Cr2SbTe (P-6m2) | LDA (remark: doubtful: it includes the strain energy of another functional's geometry) | formation energy per atom: 0.1 eV per atom
black orthorhombic cesium lead triiodide | PET-OMAD-S (machine-learned potential) | formation energy per atom: -1.2 eV per atom; vs lab value: formation enthalpy = -538.9 kJ/mol (solution calorimetry in DMSO)
PAsO4 (Pnma), 2D form, 1L nanosheet | MACE-MPA-0+D3(BJ) (machine-learned potential) (remark: doubtful: it relaxed to a cell whose proportions differ from the given one's by over 8%) | formation energy per atom: -1.8 eV per atom
SrMgO4 (P21/c) | PBE (remark: doubtful: it includes the strain energy of another functional's geometry) | formation energy per atom: -1.8 eV per atom